Crystal; Space group; System; Theory; Volume [Å³ per atom]; observed
tetragonal AgBr₄Fr₂I₂Lu; No. 139; -; r2SCAN; 38.3; -
B3NP2; Imm2; -1.5% uniaxial strain along [010]; r2SCAN; 9.5; -
trigonal S₅SeTi₂Zr; No. 156; -; HSE06+D3(BJ); 19.5; -
TiNbCN; Pmm2; -; PBEsol; 10.5; -
Hf3Rh6Zn2Ga; Immm; -; TM; 15.0; -
rhombohedral AsBaH; No. 160; -; r2SCAN; 26.4; -
tetragonal Mg₅Pd; No. 123; -; SCAN; 20.0; -
cubic Ba₂O₆ScSn; No. 225; -; PBEsol; 14.2; -
tetragonal BaIn₂La; No. 123; -; HSE06; 34.8; -
zinc-blende BeTe; -; -1% axial strain in the [001] direction; r2SCAN; 22.6; -
tetragonal Mg₃RuTi₂; No. 123; -; r2SCAN; 18.5; -
monoclinic GeMg₂O₈SnZn₂; No. 12; -; SevenNet-l3i5 (machine-learned potential); 11.4; -
trigonal Al₂Si; No. 164; -; r2SCAN+D3(BJ); 18.3; -
In2GaAlAs3P; Cm; -; MACE-MPA-0+D3(BJ) (machine-learned potential); 24.9; -
monoclinic Ag₃As₂O₈Sc; No. 12; +3% axial strain in the [010] direction; r2SCAN+D3(BJ)-ATM+SOC; 13.4; -
rhombohedral Al₇P₆Sb; No. 160; -; GFN1-xTB (tight binding); 21.9; -
TiRuPtCu; Pmmm; -; r2SCAN+rVV10; 13.7; -
hexagonal AlGeK; No. 187; -; MACE-MPA-0 (machine-learned potential); 29.0; -
tetragonal Ni₂Si₂Zn; No. 139; -; TM; 13.0; -
hexagonal CuKS; No. 194; -; LDA; 19.9; -
Sb2Se2Te; R3m; -3% uniaxial strain along [0001]; HSE06+D3(BJ); 26.5; unstrained Sb2Se2Te (R3m): volume = 28.79 Å³/atom (diffraction)
Cs2SrF4; I4/mmm; at 4 GPa; HSE06; 22.1; -
hcp In; P63/mmc; -; HSE06; 26.9; In (I4/mmm): volume = 26.02 Å³/atom (diffraction)
cubic BiLaPd; No. 216; -; MS-B86bl; 27.3; -